{"compound": "As₄BIn₄P", "space_group": "#44", "method": "PBEsol", "density of states within about 0.2 eV of the Fermi energy [states/eV per atom]": 0.101}
{"compound": "SrPd2GaP", "space_group": "I4mm", "method": "PBEsol", "bulk modulus B0 [GPa]": 93}
{"compound": "Al₃As₂SbSe₃Zn₃", "space_group": "#8", "method": "PBEsol", "remark": "doubtful", "one-third of the trace of the high-frequency dielectric tensor": 8.935, "polarization-averaged long-wavelength refractive index": 2.989}
{"compound": "Mg₂Te₅Zn₃", "space_group": "#119", "system": "under uniaxial strain of +1.5% in the [110] direction, other dimensions fixed", "method": "PBEsol", "strain energy Es [meV/atom]": 1.207, "applied uniaxial stress (σ > 0 for tension) [GPa]": 0.855}
{"compound": "Ga₂InS₂Se", "space_group": "#8", "method": "rev-vdW-DF2", "remark": "doubtful: it includes the strain energy of another functional's geometry", "formation energy from the elements [eV atom⁻¹]": -0.59}
{"compound": "LiNaO₂Zn", "space_group": "#156", "method": "r²SCAN", "calculated direct band gap [eV]": 2.327}
{"compound": "Br₃ClF₄Rb₂Sc₂", "space_group": "#107", "system": "biaxial ε∥ = -3%, (001) plane", "method": "PBEsol", "remark": "without LO-TO splitting", "top zone-centre optical mode [cm^-1]": 654}
{"compound": "Lu₂NiZn", "space_group": "#225", "method": "PBEsol", "density of states within about 0.2 eV of the Fermi energy [states/eV per atom]": 0.513, "Fermi-surface average of vF [10⁵ m/s]": 5.137, "GH [GPa]": 42.10, "aggregate Young's modulus Y (VRH) [GPa]": 109.3, "elastic stiffness constant C11 [GPa]": 140.6, "elastic stiffness constant C12 [GPa]": 64.88}
{"compound": "SrPb3S4", "space_group": "R-3m", "method": "r²SCAN", "cell length a [Å]": 4.241, "c lattice constant [Å]": 41.57, "density [g/cc]": 6.443, "average nearest-neighbour interatomic distance [Å]": 2.994, "shortest S–X distance (X in the first shell) [Å]": 2.992, "first-shell S bond distance (max.) [Å]": 3.015}
{"compound": "GaMn₅", "space_group": "#65", "method": "PBEsol", "density of states within about 0.2 eV of the Fermi energy [states/eV per atom]": 0.991, "near-EF spin polarization [%]": 38.29, "GH [GPa]": 100.9, "aggregate Young's modulus Y (VRH) [GPa]": 263.4, "maximum local spin moment [μB]": 2.633, "Voigt-Reuss-Hill Poisson ratio ν_VRH": 0.305}
{"compound": "Hg₅SeTe₄", "space_group": "#160", "method": "Stillinger-Weber (force field)", "GH [GPa]": 15.06, "aggregate Young's modulus Y (VRH) [GPa]": 40.54, "elastic stiffness constant C11 [GPa]": 66.12, "elastic stiffness constant C12 [GPa]": 34.21, "elastic stiffness constant C13 [GPa]": 31.60, "elastic stiffness constant C33 [GPa]": 68.30}
{"compound": "HfTaSi2", "space_group": "P4/mmm", "system": "on the lattice of HfTaAl2", "method": "PBEsol", "ρ0 × λ (∥ c) [10⁻¹⁶ Ω m²]": 7.646}
{"compound": "Ge₅S₂Te₃", "space_group": "#8", "method": "r²SCAN", "electron effective mass m* [m0]": 0.22}
{"compound": "H₆K₂Pd", "space_group": "#225", "method": "PBEsol", "remark": "without LO-TO splitting", "top zone-centre optical mode [cm^-1]": 1954}
{"compound": "Ca₃Pt₄Zn", "space_group": "#139", "method": "PET-OMAD-S (machine-learned potential)", "remark": "without LO-TO splitting", "top zone-centre optical mode [cm^-1]": 271}
{"compound": "F₆FeRb", "space_group": "#166", "system": "same cell size and shape as RbRuF₆", "method": "PBEsol", "magnetic moment [μB/atom]": 0.38}
{"compound": "IrNiGeSi", "space_group": "Pmc21", "method": "r2SCAN+rVV10", "calculated electronic band gap [eV]": 0.00}
{"compound": "C₅HfMo₂Si₂", "space_group": "#160", "method": "PBEsol", "remark": "without LO-TO splitting", "top zone-centre optical mode [cm^-1]": 830}
{"compound": "HgMg₂Te₅Zn₂", "space_group": "#160", "method": "AM05", "formation energy from the elements [eV atom⁻¹]": -0.45}
{"compound": "Al₂N₃P₃Si₂Sr₂", "space_group": "#1", "method": "r²SCAN", "mean interatomic distance between phosphorus and its 2 nearest neighbouring atoms [Å]": 2.299}
{"compound": "alpha-MgO₄S", "method": "PET-OMAD-S (machine-learned potential)", "Debye temperature ΘD from the average sound velocity [K]": 613.1}
{"compound": "WO3", "space_group": "P4/nmm", "system": "-2.4% biaxial strain in the (100) plane", "method": "r²SCAN", "cell volume per atom [A^3/atom]": 13.5, "measured": "unstrained WO3 (P4/nmm): volume = 13.83 Å³/atom (diffraction)"}
{"compound": "Al₂WZn", "space_group": "#119", "system": "biaxial ε∥ = +2%, (001) plane", "method": "r2SCAN+rVV10", "cell volume per atom [A^3/atom]": 14.8}
{"compound": "Li2SrI4", "space_group": "C2/m", "method": "r²SCAN", "formation energy from the elements [eV atom⁻¹]": -1.75}